AlGaSSe2 in Cm, Cm order with 71% unlike pairs by r²SCAN => calculated energy band gap 2.3 eV
CoGa3 in P42/mnm by HSE06 => cell volume per atom 15 Å³/atom; vs observed: volume = 15.33 Å³/atom (diffraction)
CaSc2Te4 in I422 by HSE06 => E_f -1.3 eV per atom
CuAl3P2S2 in P-4m2 by MS2 (remark: doubtful: it includes the strain energy of another functional's geometry) => E_f -0.8 eV per atom